First-principles data

crystal; symmetry; case; observed; theory; result
GaBP2; P3m1; -; -; PBEsol; "shear modulus (VRH average) 81.64 GPa; isotropic Young's modulus in the Voigt–Reuss–Hill (VRH) scheme 197.0 GPa; elastic modulus C11 218.2 GPa; elastic modulus C12 52.33 GPa; elastic modulus C13 41.28 GPa"
TaSi3C4; P3m1; -; -; PET-OMAD-S (machine-learned potential); "shear modulus (VRH average) 102.6 GPa; isotropic Young's modulus in the Voigt–Reuss–Hill (VRH) scheme 264.0 GPa; elastic modulus C11 395.5 GPa; elastic modulus C12 100.1 GPa; elastic modulus C13 106.1 GPa; elastic modulus C33 447.4 GPa"
c-BP; -; at a pressure of 10 GPa; "BP (F-43m) at ambient pressure: shear modulus = 136 GPa, Young's modulus = 324 GPa, C12 = 83 GPa (single crystal, picosecond interferometry at room temperature), C44 = 160 GPa (293 K); BP (cubic, F-43m) at ambient pressure: C11 = 315 GPa (single crystal, 298 K)"; PBEsol; "shear modulus (VRH average) 175.7 GPa; isotropic Young's modulus in the Voigt–Reuss–Hill (VRH) scheme 410.4 GPa; elastic modulus C11 390.3 GPa; elastic modulus C12 113.8 GPa; elastic modulus C44 206.3 GPa"
wurtzite ZnS; P63mc; at a pressure of 2.5 GPa; "ZnS (P63mc) at ambient pressure: shear modulus = 33.3 GPa (single crystal), Young's modulus = 87.3 GPa (single crystal), C12 = 66.3 GPa, C13 = 46 GPa (single crystal, ultrasonic), C33 = 140 GPa (single crystal, ultrasonic); ZnS (wurtzite (2H), P63mc) at ambient pressure: C11 = 124 GPa (single crystal, 298 K)"; PET-OMAD-S (machine-learned potential); "shear modulus (VRH average) 34.66 GPa; isotropic Young's modulus in the Voigt–Reuss–Hill (VRH) scheme 91.85 GPa; elastic modulus C11 137.8 GPa; elastic modulus C12 70.13 GPa; elastic modulus C13 53.23 GPa; elastic modulus C33 159.1 GPa"
chalcopyrite InLiTe2; I-42d; -; -; PBEsol; "shear modulus (VRH average) 10.33 GPa; isotropic Young's modulus in the Voigt–Reuss–Hill (VRH) scheme 27.38 GPa; elastic modulus C11 33.38 GPa; elastic modulus C12 19.96 GPa; elastic modulus C13 22.86 GPa"
fergusonite LaNbO4; C2/c; -; -; PET-OMAD-S (machine-learned potential); "shear modulus (VRH average) 34.95 GPa; isotropic Young's modulus in the Voigt–Reuss–Hill (VRH) scheme 95.34 GPa; polycrystalline Poisson's ratio ν (Hill average) 0.364; speed of sound (longitudinal, polycrystalline) 5.281 km/s; transverse sound velocity vt of the polycrystalline aggregate 2.441 km/s; Debye temperature (elastic) 340.0 K"
Cd4TeS3; Cm; -; -; PET-OMAD-S (machine-learned potential); "shear modulus (VRH average) 15.50 GPa; isotropic Young's modulus in the Voigt–Reuss–Hill (VRH) scheme 42.36 GPa; highest zone-center phonon frequency of the computed cell 277.7 1/cm; alloy formation enthalpy from the P63mc parent compounds CdS and CdTe 32.94 meV per atom; polycrystalline Poisson's ratio ν (Hill average) 0.367; speed of sound (longitudinal, polycrystalline) 3.764 km/s"
OsO2; P42/mnm; at 7.5 GPa; -; PET-OMAD-S (machine-learned potential); "shear modulus (VRH average) 72.87 GPa; isotropic Young's modulus in the Voigt–Reuss–Hill (VRH) scheme 203.0 GPa; elastic modulus C11 325.6 GPa; elastic modulus C12 314.1 GPa; elastic modulus C13 240.6 GPa; elastic modulus C33 673.7 GPa"
Al2SbP; P-4m2; -; -; PET-OMAD-S (machine-learned potential); "shear modulus (VRH average) 33.40 GPa; isotropic Young's modulus in the Voigt–Reuss–Hill (VRH) scheme 85.55 GPa; highest zone-center phonon frequency of the computed cell 385.1 1/cm; alloy formation enthalpy from the F-43m parent compounds AlSb and AlP 58.87 meV per atom; polycrystalline Poisson's ratio ν (Hill average) 0.281; speed of sound (longitudinal, polycrystalline) 5.584 km/s"
wurtzite BeS; P63mc; -; -; PBE; "shear modulus (VRH average) 65.38 GPa; isotropic Young's modulus in the Voigt–Reuss–Hill (VRH) scheme 159.0 GPa; elastic modulus C11 186.8 GPa; elastic modulus C12 53.43 GPa; elastic modulus C13 35.94 GPa"
KI; Fm-3m; -; shear modulus = 6 GPa, Young's modulus = 14 GPa, C11 = 27.1 GPa (cubic, single crystal, 300 K), C12 = 4.3 GPa (rocksalt), C44 = 3.7 GPa (rocksalt), Poisson's ratio = 0.29 (isotropic average of measured elastic constants); PBEsol; "shear modulus (VRH average) 6.09 GPa; isotropic Young's modulus in the Voigt–Reuss–Hill (VRH) scheme 15.66 GPa; elastic modulus C11 29.61 GPa; elastic modulus C12 3.46 GPa; elastic modulus C44 3.44 GPa; polycrystalline Poisson's ratio ν (Hill average) 0.286"
antifluorite Li2S; -; -; -; PBEsol; "shear modulus (VRH average) 33.69 GPa; isotropic Young's modulus in the Voigt–Reuss–Hill (VRH) scheme 80.00 GPa; elastic modulus C11 86.41 GPa; elastic modulus C12 20.78 GPa; elastic modulus C44 34.28 GPa; polycrystalline Poisson's ratio ν (Hill average) 0.187"
scheelite WSrO4; -; -; -; PET-OMAD-S (machine-learned potential); "shear modulus (VRH average) 30.36 GPa; isotropic Young's modulus in the Voigt–Reuss–Hill (VRH) scheme 79.54 GPa; elastic modulus C11 116.8 GPa; elastic modulus C12 64.02 GPa; elastic modulus C13 42.93 GPa; elastic modulus C33 101.0 GPa"
AlCuAg; P3m1; -; -; PET-OMat-S (machine-learned potential); "shear modulus (VRH average) 31.53 GPa; isotropic Young's modulus in the Voigt–Reuss–Hill (VRH) scheme 86.14 GPa; elastic modulus C11 145.7 GPa; elastic modulus C12 91.28 GPa; elastic modulus C13 75.96 GPa; elastic modulus C33 189.2 GPa"
B2 RuAl; Pm-3m; at 6 GPa; RuAl (Pm-3m) at ambient pressure: shear modulus = 106 GPa (polycrystal, experimental column of Table 8), Young's modulus = 271 GPa (polycrystal, experimental column of Table 8), Poisson's ratio = 0.28 (polycrystal, experimental column of Table 8); PET-OMAD-S (machine-learned potential); "shear modulus (VRH average) 108.1 GPa; isotropic Young's modulus in the Voigt–Reuss–Hill (VRH) scheme 280.5 GPa; elastic modulus C11 334.2 GPa; elastic modulus C12 179.5 GPa; elastic modulus C44 135.2 GPa; polycrystalline Poisson's ratio ν (Hill average) 0.298"
antifluorite Mg2Ge; -; -; shear modulus = 46.9 GPa (single crystal, isotropic average of measured single-crystal elastic constants), C11 = 118 GPa (single crystal, 298 K, adiabatic), C12 = 23 GPa (sound velocities), C44 = 46.5 GPa (sound velocities); PET-OMAD-S (machine-learned potential); "shear modulus (VRH average) 35.30 GPa; isotropic Young's modulus in the Voigt–Reuss–Hill (VRH) scheme 85.25 GPa; elastic modulus C11 95.55 GPa; elastic modulus C12 25.05 GPa; elastic modulus C44 35.34 GPa; polycrystalline Poisson's ratio ν (Hill average) 0.207"
Pb2Ni3O2; R-3m; -; -; PET-OMAD-S (machine-learned potential); "shear modulus (VRH average) 35.46 GPa; isotropic Young's modulus in the Voigt–Reuss–Hill (VRH) scheme 90.53 GPa; elastic modulus C11 129.8 GPa; elastic modulus C12 62.69 GPa; elastic modulus C13 39.34 GPa; elastic modulus C33 86.52 GPa"
rock-salt KBr; -; at a pressure of 6 GPa; "KBr (Fm-3m) at ambient pressure: shear modulus = 8 GPa (polycrystal, 97% dense), Young's modulus = 27 GPa, C11 = 34.21 GPa (single crystal, 300 K); KBr (NaCl type, Fm-3m) at ambient pressure: C12 = 5.8 GPa (single crystal, 298 K, adiabatic), C44 = 5 GPa (single crystal)"; PBEsol; "shear modulus (VRH average) 11.45 GPa; isotropic Young's modulus in the Voigt–Reuss–Hill (VRH) scheme 31.50 GPa; elastic modulus C11 104.3 GPa; elastic modulus C12 10.92 GPa; elastic modulus C44 1.91 GPa"
AlB2N2P; P3m1; -; -; PBEsol; "shear modulus (VRH average) 105.0 GPa; isotropic Young's modulus in the Voigt–Reuss–Hill (VRH) scheme 268.2 GPa; elastic modulus C11 330.1 GPa; elastic modulus C12 142.1 GPa; elastic modulus C13 89.49 GPa; elastic modulus C33 525.0 GPa"
HfSc3N4; Pm-3m; -; -; PET-OMAD-S (machine-learned potential); "shear modulus (VRH average) 177.2 GPa; isotropic Young's modulus in the Voigt–Reuss–Hill (VRH) scheme 412.9 GPa; highest zone-center phonon frequency of the computed cell 544.1 1/cm; alloy formation enthalpy from the Fm-3m parent compounds HfN and ScN -66.59 meV per atom; polycrystalline Poisson's ratio ν (Hill average) 0.165; speed of sound (longitudinal, polycrystalline) 8.005 km/s"
C15 Al2Ca; Fd-3m; -; Young's modulus = 85.5 GPa (nanoindentation), C11 = 97 GPa; PET-OMAD-S (machine-learned potential); "shear modulus (VRH average) 36.46 GPa; isotropic Young's modulus in the Voigt–Reuss–Hill (VRH) scheme 89.37 GPa; elastic modulus C11 103.7 GPa; elastic modulus C12 29.60 GPa; elastic modulus C44 36.06 GPa; polycrystalline Poisson's ratio ν (Hill average) 0.226"
MgGeO3; R-3c; -; -; MACE-MPA-0+D3(BJ) (machine-learned potential); "shear modulus (VRH average) 62.80 GPa; isotropic Young's modulus in the Voigt–Reuss–Hill (VRH) scheme 159.3 GPa; elastic modulus C11 258.6 GPa; elastic modulus C12 105.5 GPa; elastic modulus C13 47.57 GPa; elastic modulus C33 161.0 GPa"
fluorite-type BaF2; -; -; shear modulus = 25 GPa, Young's modulus = 65 GPa (cubic, polycrystal, 293 K), C11 = 89.5 GPa (cubic, single crystal, 298 K, adiabatic), C12 = 41 GPa (293 K), C44 = 25.4 GPa (300 K), Poisson's ratio = 0.303 (fluorite, single crystal, 295 K, Hill average of single-crystal constants, ultrasonic pulse); PBEsol; "shear modulus (VRH average) 25.95 GPa; isotropic Young's modulus in the Voigt–Reuss–Hill (VRH) scheme 68.41 GPa; elastic modulus C11 96.71 GPa; elastic modulus C12 45.53 GPa; elastic modulus C44 26.20 GPa; polycrystalline Poisson's ratio ν (Hill average) 0.318"
MoW3; P4/mmm; -; -; EAM (force field); "shear modulus (VRH average) 148.7 GPa; isotropic Young's modulus in the Voigt–Reuss–Hill (VRH) scheme 381.7 GPa; elastic modulus C11 493.4 GPa; elastic modulus C12 199.5 GPa; elastic modulus C13 192.7 GPa; elastic modulus C33 490.6 GPa"
Al3PSb2; I-4m2; -; -; PBEsol; "shear modulus (VRH average) 32.49 GPa; isotropic Young's modulus in the Voigt–Reuss–Hill (VRH) scheme 83.04 GPa; elastic modulus C11 113.2 GPa; elastic modulus C12 28.00 GPa; elastic modulus C13 47.14 GPa"
wolframite-type TaScO4; P2/c; -; -; PET-OMAD-S (machine-learned potential); "shear modulus (VRH average) 71.10 GPa; isotropic Young's modulus in the Voigt–Reuss–Hill (VRH) scheme 187.9 GPa; polycrystalline Poisson's ratio ν (Hill average) 0.322; speed of sound (longitudinal, polycrystalline) 6.240 km/s; transverse sound velocity vt of the polycrystalline aggregate 3.199 km/s; Debye temperature (elastic) 472.0 K"
SrCa3S4; Pm-3m; -; -; PET-OMAD-S (machine-learned potential); "shear modulus (VRH average) 37.73 GPa; isotropic Young's modulus in the Voigt–Reuss–Hill (VRH) scheme 92.63 GPa; highest zone-center phonon frequency of the computed cell 266.4 1/cm; alloy formation enthalpy from the Fm-3m parent compounds CaS and SrS 23.65 meV per atom; polycrystalline Poisson's ratio ν (Hill average) 0.227; speed of sound (longitudinal, polycrystalline) 6.002 km/s"
SnGaSrH; P3m1; +0.8% (0001) biaxial strain; -; PBEsol; "shear modulus (VRH average) 33.00 GPa; isotropic Young's modulus in the Voigt–Reuss–Hill (VRH) scheme 78.33 GPa; elastic modulus C11 111.1 GPa; elastic modulus C12 26.09 GPa; elastic modulus C13 18.89 GPa"
KO; P63/mmc; -; -; PET-OMAD-S (machine-learned potential); "shear modulus (VRH average) 14.07 GPa; isotropic Young's modulus in the Voigt–Reuss–Hill (VRH) scheme 37.13 GPa; elastic modulus C11 67.34 GPa; elastic modulus C12 49.09 GPa; elastic modulus C13 16.60 GPa; elastic modulus C33 38.47 GPa"
Mo3Ag; Pm-3m; -; -; EAM (force field); "shear modulus (VRH average) 47.52 GPa; isotropic Young's modulus in the Voigt–Reuss–Hill (VRH) scheme 129.2 GPa; elastic modulus C11 190.1 GPa; elastic modulus C12 135.3 GPa; elastic modulus C44 68.73 GPa; polycrystalline Poisson's ratio ν (Hill average) 0.360"
rock-salt CaSe; Fm-3m; -; -; PBEsol; "shear modulus (VRH average) 34.61 GPa; isotropic Young's modulus in the Voigt–Reuss–Hill (VRH) scheme 84.99 GPa; elastic modulus C11 118.3 GPa; elastic modulus C12 18.86 GPa; elastic modulus C44 27.07 GPa"
ZnCdS2; P-4m2; -; -; PBEsol; "shear modulus (VRH average) 24.07 GPa; isotropic Young's modulus in the Voigt–Reuss–Hill (VRH) scheme 64.80 GPa; elastic modulus C11 108.6 GPa; elastic modulus C12 38.57 GPa; elastic modulus C13 61.06 GPa"